Simulation summary

Crystal	Symmetry	Theory	Volume per atom [Å3/atom]	observed
zinc-blende cadmium sulfide	-	PBEsol+D3(BJ)	24.4	volume = 24.81 Å³/atom (diffraction)
Hf4Mn2FeCo5	No. 12	MACE-MPA-0 (machine-learned potential)	13.9	-
MnCo2Ga3	No. 123	PBEsol	11.9	-
LaLuRh5B4	No. 42	PET-OMAD-S (machine-learned potential)	13.5	-
Ti2TaSi5Ge	No. 1	PET-OMAD-S (machine-learned potential)	14.2	-
Y6BSe3S2	No. 12	MACE-MPA-0 (machine-learned potential)	22.5	-
ScAgTe2	P2/m	HSE06	29.3	-
HfZr2	No. 191	SevenNet-0 (machine-learned potential)	22.8	-
SrNiTeO6	No. 149	PBEsol	13.1	-
Zr4N3	No. 65	PET-OMAD-S (machine-learned potential)	13.5	-
RhPtAg	No. 10	PBEsol	14.9	-
TaWMo2Ge4Si4	Imm2	PET-OMAD-S (machine-learned potential)	14.3	-
GaAl3PSb3	No. 160	r2SCAN	27.1	-
LaYCu2S2Te2	No. 7	r2SCAN+SOC	22.8	-
AlGaBi2O8	Immm	vdW-DF3-opt2	11.8	-
Ti6CN2	No. 136	r2SCAN	12.5	-